DFT results

Calculations on InPd3 [Pm-3m] with r2SCAN meta-GGA yield a DOS within ~0.2 eV of EF of 0.701 states/eV per atom, a Fermi-surface average of vF of 3.842 10⁵ m/s, a shear modulus (VRH average) of 42.18 GPa, an E_VRH of 116.3 GPa, an energy per atom referenced to form 1 in space group I4/mmm of 31.58 meV/atom and a Poisson's ratio (Voigt–Reuss–Hill average) of 0.379.

Calculations on an isolated sheet of Te2Ti with PET-MAD-S 1.6 (machine-learned potential) yield a lowest zone-center optical phonon frequency (negative if imaginary) of 92.26 cm⁻¹.

With PET-OMat-S (machine-learned potential), we obtain for FeNiPdRh [Pmmm] (remark: without LO-TO splitting) a maximum zone-center phonon frequency (no LO-TO splitting) of 231 cm⁻¹.

With DFT (PBE), we obtain for AuNiCd2Pb2 [F222] a calculated E_gap of 0.00 eV.

Calculations on HfSn3O8 [C222] (-0.75% biaxial strain in the (001) plane) with PBE0@PBE yield a calculated E_gap of 5.01 eV.

With rVV10, we obtain for orthorhombic GeS [Pnma] a crystallographic density Dx of 3.912 g cm⁻³, a mean distance to the closest neighbouring atom of 2.486 angstrom, a lattice parameter a of 10.81 angstrom, a b-axis lattice constant of 3.724 angstrom, a cell length c of 4.417 angstrom and an average Ge-site bond length (3 nearest neighbors) of 2.487 angstrom. Measurements on GeS (Pnma) find a density of 4.24 g/cm³ (orthorhombic) and a = 10.494, b = 3.642, c = 4.305 Å (orthorhombic layered, single crystal, 300 K, single-crystal XRD, on the paper's own axes).

Calculations on SSe [P2] with r2SCAN+rVV10 yield a calculated direct gap Eg,dir of 1.224 eV.

With DFT (PBE), we obtain for PdSi2Ti [Pmc21] (+1% biaxial strain in the (010) plane) a volume of 15.0 Å3/atom.

Calculations on CsCuSnN2 [P-4m2] with DFT (PBEsol) (remark: doubtful) yield a DOS within ~0.2 eV of EF of 0.255 states/eV per atom.

With DFT (PBE), we obtain for α-cristobalite SiO2 [P41212] (-1% uniaxial strain along [110]) a low-frequency dielectric constant of 4.0. As measured, unstrained SiO2 (cristobalite, P41212) has a static permittivity of 3.81 (ceramic, microwave frequency).

With DFT (PBEsol), we obtain for O4TiV [Pmn21] a DOS within ~0.4 eV of EF of 0.349 states/eV per atom, a spin polarization ratio near the Fermi energy of 85.48 % and a highest spin magnetic moment among all atomic sites of 0.976 μB.

Calculations on ordered ZrSi0.5Ge0.5 [Immm] (on the lattice of Ti2SiGe) with vdW-DF-cx yield a calculated E_gap of 0.00 eV.

Calculations on HfO9Pb3Zr2 [Cmmm] with DFT (PBEsol) (remark: doubtful) yield an average electron effective mass of 0.29 m₀.

With DFT (PBE), we obtain for KF [Fm-3m] (+1.2% biaxial strain in the (111) plane) (remark: without LO-TO splitting) a maximum zone-center phonon frequency (no LO-TO splitting) of 161 cm⁻¹. In the lab, unstrained KF (Fm-3m) shows a highest zone-centre phonon of 185.8 cm⁻¹.

With DFT (PBEsol), we obtain for TlBiI4 [Cmmm] (remark: without LO-TO splitting) a maximum zone-center phonon frequency (no LO-TO splitting) of 123 cm⁻¹.

With LDA (VWN), we obtain for AlN3Sc2 [Immm] a calculated direct gap Eg,dir of 1.480 eV.